Computed values

In experiments on unstrained TiO2 (P42/mnm), the volume is 10.40 Å³/atom (diffraction). rutile TiO2 ((001) biaxial strain, ε = -2%) was studied in PET-OMat-S (machine-learned potential), where its average volume per atom equals 10.4 Å³/atom.

AgAuCuSn (P3m1, #156) ((0001) biaxial strain, ε = -1%) was studied in PBEsol, where its average volume per atom equals 19.0 Å³/atom.

Hf2CoRu3Si4 (C222, #21) was studied in PBE, where its average volume per atom equals 15.0 Å³/atom.

TiMo (Cmmm, #65) was studied in rVV10, where its average volume per atom equals 16.2 Å³/atom.

Hg3SeTe2 (P3m1, #156) was studied in optB88-vdW, where its average volume per atom equals 34.5 Å³/atom.

Within TPSS, In2PAs (P-4m2) (at 4 GPa) is found to have an average volume per atom of 26.0 Å³/atom.

CsKHfF6 (P3m1, #156) was studied in PBE, where its average volume per atom equals 18.8 Å³/atom.

Within PET-OMat-S (machine-learned potential), Ti2NbN3 (Pmmm, #47) is found to have an average volume per atom of 10.1 Å³/atom.

ordered Ga0.75Al0.25Sb (Amm2, #38) (uniaxially strained by +1% along [010]) was studied in PBE, where its average volume per atom equals 30.5 Å³/atom.

Within PBEsol, Y2ScGaAlN5 (Cm, #8) (uniaxially strained by +0.75% along [100]) is found to have an average volume per atom of 11.8 Å³/atom.

When Ag (P63/mmc) is measured, the volume is 17.81 Å³/atom (diffraction). Within rev-vdW-DF2, hcp Ag (P63/mmc) is found to have an average volume per atom of 17.3 Å³/atom.

In the lab, Ca2GeO4 (Pnma) at ambient pressure shows a volume of 14.46 Å³/atom (295 K, diffraction). K2NiF4-type Ca2GeO4 (I4/mmm) (at 15 GPa) was studied in PBEsol, where its average volume per atom equals 10.7 Å³/atom.